Calculations on Ba2PF [P3m1] with r²SCAN+rVV10 shifted to the HSE06 gap yield a refractive index at 589 nm (E ⊥ c) of 3.07 and a n (E ∥ c, λ = 589 nm) of 2.92.
Calculations on Bi2Ca2Sr2Se [#139] with r²SCAN shifted to the HSE06 gap + spin-orbit coupling yield a refractive index at 589 nm (E ⊥ c) of 3.56 and a n (E ∥ c, λ = 589 nm) of 3.75.
Calculations on NbNaN2 [#166] with r²SCAN shifted to the HSE06 gap yield a refractive index at 589 nm (E ⊥ c) of 3.93 and a n (E ∥ c, λ = 589 nm) of 2.63.
With r²SCAN+U shifted to the HSE06 gap, we obtain for MnAgF4 [#14] a n (E ∥ c, λ = 589 nm) of 1.76, a refractive index nb at 589 nm of 1.80 and a refractive index at 589 nm normal to the bc plane of 1.93.
Calculations on CaK3Cs3Br8 [#166] with r²SCAN+rVV10 shifted to the HSE06 gap yield a refractive index at 589 nm (E ⊥ c) of 1.63 and a n (E ∥ c, λ = 589 nm) of 1.64.
With r²SCAN+U+rVV10 shifted to the HSE06 gap, we obtain for Cr2Tl3RbCl9 [#164] a refractive index at 589 nm (E ⊥ c) of 1.79 and a n (E ∥ c, λ = 589 nm) of 1.69.
Calculations on MoRbBr3Cl3 [#8] with r²SCAN+U+rVV10 shifted to the HSE06 gap yield a n(589 nm) at 18° from the a axis of 1.88, a refractive index nb at 589 nm of 2.30 and a principal refractive index at 589 nm (axis inclined 62° to c) of 2.62.
Calculations on Zn3YAs3 [#40] with r²SCAN shifted to the HSE06 gap yield a refractive index along the a axis at 589 nm of 4.92, a refractive index nb at 589 nm of 4.38 and a n (E ∥ c, λ = 589 nm) of 4.36.
With r²SCAN+rVV10 shifted to the HSE06 gap, we obtain for AsSe2 [#5] an index of refraction at 589 nm for light polarized perpendicular to the ab-plane of 3.31, a refractive index nb at 589 nm of 4.04 and a refractive index along the a axis at 589 nm of 4.29.
With r²SCAN+rVV10 shifted to the HSE06 gap, we obtain for C10H18N8O14U [#2] a principal refractive index at 589 nm (axis inclined 30° to c) of 1.58, a refractive index at 589 nm in a direction 34° from the b axis of 1.71 and a n(589 nm) at 42° from the a axis of 1.77.
With r²SCAN shifted to the HSE06 gap, we obtain for K3PrTb2O6 [C2/m] an index of refraction at 589 nm for light polarized perpendicular to the ab-plane of 1.79, a refractive index along the a axis at 589 nm of 1.88 and a refractive index nb at 589 nm of 1.88.
Calculations on C6H11Cl2N3O10 [#2] with r²SCAN+rVV10 shifted to the HSE06 gap yield a refractive index at 589 nm in a direction 35° from the b axis of 1.53, a n(589 nm) at 40° from the a axis of 1.74 and a principal refractive index at 589 nm (axis inclined 23° to c) of 1.75.
With r²SCAN shifted to the HSE06 gap, we obtain for SrNpO2(SeO3)2 [P-1] a principal refractive index at 589 nm (axis inclined 35° to c) of 1.82, a n(589 nm) at 37° from the a axis of 1.89 and a refractive index at 589 nm in a direction 23° from the b axis of 1.91.
With r²SCAN+rVV10 shifted to the HSE06 gap, we obtain for Tm2S2ICl [#25] a refractive index along the a axis at 589 nm of 2.27, a refractive index nb at 589 nm of 2.28 and a n (E ∥ c, λ = 589 nm) of 2.17.
With r²SCAN shifted to the HSE06 gap, we obtain for UTlO3F [#11] a principal refractive index at 589 nm (axis inclined 56° to c) of 2.08, a refractive index nb at 589 nm of 2.11 and a n(589 nm) at 19° from the a axis of 2.22.
With r²SCAN shifted to the HSE06 gap, we obtain for CaAl2As2 [R-3m] a refractive index at 589 nm (E ⊥ c) of 3.56 and a n (E ∥ c, λ = 589 nm) of 3.97.
Calculations on C14H16N2OPd [#2] with r²SCAN+rVV10 shifted to the HSE06 gap yield a n(589 nm) at 37° from the a axis of 1.70, a refractive index at 589 nm in a direction 36° from the b axis of 2.05 and a principal refractive index at 589 nm (axis inclined 51° to c) of 2.20.
Calculations on ScCo2RbBr8 [#12] with r²SCAN+U+rVV10 shifted to the HSE06 gap yield a refractive index nb at 589 nm of 1.90, a n(589 nm) at 42° from the a axis of 1.91 and a principal refractive index at 589 nm (axis inclined 33° to c) of 1.94.
Calculations on SnCrAgS4 [#74] with r²SCAN shifted to the HSE06 gap yield a refractive index along the a axis at 589 nm of 3.24, a refractive index nb at 589 nm of 3.33 and a n (E ∥ c, λ = 589 nm) of 3.40.
Calculations on Co3Rb2F8 [#12] with r²SCAN+U shifted to the HSE06 gap yield a n(589 nm) at 8° from the a axis of 1.45, a refractive index at 589 nm nearly normal to the ab plane of 1.46 and a refractive index nb at 589 nm of 1.47.
Calculations on Nd2O5C [#63] with r²SCAN shifted to the HSE06 gap yield a refractive index along the a axis at 589 nm of 1.83, a refractive index nb at 589 nm of 1.92 and a n (E ∥ c, λ = 589 nm) of 1.90.
Calculations on Ba7B4S13 [#15] with r²SCAN+rVV10 shifted to the HSE06 gap yield an index of refraction at 589 nm approximately perpendicular to the bc-plane of 2.22, a principal refractive index at 589 nm (axis inclined 9° to c) of 2.22 and a refractive index nb at 589 nm of 2.28.
Calculations on TiCl3 [C2/m] with r²SCAN+U+rVV10 shifted to the HSE06 gap yield a principal refractive index at 589 nm (axis inclined 25° to c) of 1.92, a refractive index nb at 589 nm of 1.98 and a n(589 nm) at 25° from the a axis of 2.10. Measurements on TiCl3 (P63/mcm) find a refractive index of 1.85 (at 700 nm, optical interference during film growth).
With r²SCAN+rVV10 shifted to the HSE06 gap, we obtain for C15H15NO6S [P-1] a n(589 nm) at 57° from the a axis of 1.53, a refractive index at 589 nm in a direction 27° from the b axis of 1.83 and a n(589 nm) at 45° from the a axis of 2.16.